{"formula": "stishovite (silicon dioxide)", "case": "uniaxial strain ε = -1% along [100]", "xc": "PBEsol", "remark": "without LO-TO splitting", "ω_max(Γ) [cm⁻¹]": 932, "expt.": "unstrained SiO2 (rutile (stishovite), P42/mnm): highest zone-centre phonon 967 cm⁻¹ (Raman scattering)"}